Simulation summary

## CrMgP$_2$O$_7$ [#5]
r2SCAN+U results
bulk modulus: 121 GPa

## Zr$_2$Hf$_2$C$_3$ [#15]
r2SCAN meta-GGA results
bulk modulus: 183 GPa

## Ca$_3$Ge$_9$B$_{36}$C [#160]
r2SCAN meta-GGA results
computed least direct gap: 2.30 eV

## Cd$_2$TeS [#156]
HSE06+D3 results
computed least direct gap: 0.93 eV
computed band gap with spin-orbit coupling: 0.64 eV
density: 5.55 g/cm³
energy above competing phases: 53 meV/atom

## InScS$_3$ [#36]
ensemble Monte Carlo (on r2SCAN's valleys corrected by HSE06) results
remark: still rising where the simulation ends
maximum drift velocity of electrons: 0.464 10⁷ cm/s

## hP16-tungsten triboride
r2SCAN meta-GGA results
computed band gap: 0.00 eV

## Ba2ZnSe3 [Pnma]
r2SCAN meta-GGA results
volume: 30.1 Å³/atom

## Tm10Pb4C3 [I4/mmm]
Meep, on r2SCAN results
wire-grid extinction ratio at 193 nm: 11.4 dB
wire-grid transmittance at 193 nm: 27 %

## Cd$_3$CaO$_4$ [#65]
HSE06 hybrid DFT results
formation energy: -1.54 eV/atom

## Ni$_7$Fe [#123], transition: Curie
r2SCAN linear response results
mean-field Curie temperature by linear response: 1634 K
Curie-Weiss temperature by linear response: 1634 K
magnon bandwidth by linear response: 149 meV

## plattnerite (lead dioxide)
r2SCAN meta-GGA results
formation energy: -0.96 eV/atom
measured: formation enthalpy -277.4 kJ/mol, or -0.9584 eV/atom (tetragonal, 298 K)

## AlNaK$_2$As$_2$ [#72], temperature: 300, mass of: Na, mass: 6.9
Boltzmann equation in r2SCAN+rVV10, with Na's mass set to 6.9 results
mean lattice thermal conductivity at 300 K by the Boltzmann equation in r2SCAN, with one element's mass changed: 2.65 W/(m K)
lattice thermal conductivity in its best direction at 300 K by the Boltzmann equation in r2SCAN, with one element's mass changed: 3.99 W/(m K)
lattice thermal conductivity in its worst direction at 300 K by the Boltzmann equation in r2SCAN, with one element's mass changed: 1.48 W/(m K)
ratio of the best direction's lattice thermal conductivity to the worst's at 300 K by the Boltzmann equation in r2SCAN, with one element's mass changed: 2.69
mean lattice thermal conductivity with one isotope of each element at 300 K by the Boltzmann equation in r2SCAN, with one element's mass changed: 2.66 W/(m K)
mean width of the phonons, as a share of their frequency, at 300 K by the Boltzmann equation in r2SCAN, with one element's mass changed: 1.70 %

## (100)-oriented CsSbS$_2$ surface [#14]
r2SCAN+rVV10 results
ionization energy: 4.87 eV

## Ga$_4$Se$_3$S [#186]
r2SCAN+D4 results
remark: without LO-TO splitting
highest zone-center phonon frequency: 334 cm-1
measured: Ga4Se3S (alloy, P-6m2): highest zone-centre phonon 324.9 cm⁻¹ (300 K, Raman scattering)

## ReCs$_6$As$_4$ [#186]
r2SCAN+rVV10 results
remark: the magnetic order is undecided
largest atomic moment: 0.09 μB
magnetisation: 0.01 T
size of the spin polarisation at Fermi level: 19 %

## In$_2$BaP$_2$ [#11]
G0W0 from r2SCAN, with spin-orbit coupling where it matters, averaged at 300 K, over all directions results
mean hole mass by G0W0: 0.675 mₑ